Calculated properties

* orthorhombic GaSBr [Pmmn], 2D sheet, thickness of 2 layers: MS2 E_vac − E_CBM 4.87 eV
* (0001) rhombohedral AuAg3S2 surface [R32], thickness t = 11.0 Å: PBEsol E_vac − E_CBM 4.85 eV
* LaCuOSe [P4/nmm]: PBE computed maximum bandgap in the neighbourhood of the Fermi energy 1.556 eV, computed energy separation between the highest filled and lowest empty states 1.556 eV; vs experiment: band gap 2.8 eV (powder, diffuse reflectance absorption edge)
* CuAl2, thin (101)-oriented layer, ca. 10 Å thick, outermost copper exchanged for iridium: PBE E_vac − EF 4.53 eV
* orthorhombic TaTiC [Imma], Sc(Ti), 1/8 substitution: PBEsol unit-cell parameter a 6.081 Å, cell length b 6.122 Å, unit cell dimension c 8.640 Å, ⟨dNN⟩ (dopant site, 3-fold coordination) 2.244 Å, ΔV/V (per-atom volumes) 1.568 %
* (11-20) trigonal WSiC2 surface [P3m1], thickness t = 9.3 Å: PBEsol computed bandgap energy 0.00 eV
* Pb2SSe, 2D sheet: HSE06 computed bandgap energy 2.00 eV
* ScTaO4 [Cmmm], Hf substituting for Ta, under -3% of biaxial strain in the (100) plane ({110} on the underlying tetragonal axes), 1 in 4: PBEsol unit-cell parameter a 6.646 Å, cell length b 6.788 Å, unit cell dimension c 3.019 Å, ⟨dNN⟩ (dopant site, 6-fold coordination) 2.036 Å, ΔV/V (per-atom volumes) 0.811 %
* tetragonal Al4GaAs5 [I-4]: PBE (remark: doubtful: it includes the strain energy of another functional's geometry) formation enthalpy -0.45 eV atom⁻¹
* tetragonal ZnSr2N2 [I4/mmm], Sc(Sr), 1/10 substitution: PBEsol computed maximum bandgap in the neighbourhood of the Fermi energy 0.767 eV, computed energy separation between the highest filled and lowest empty states 0.000 eV
* B20 AlPt [P2_13]: PET-OMat-S (machine-learned potential) V/N 14.8 Å^3/atom
* hexagonal NiCsCl3 [P6_3/mmc], neutral Cs(i), 30-atom host supercell, chemical potentials taken from the elemental phases: PBEsol defect formation energy 0.31 eV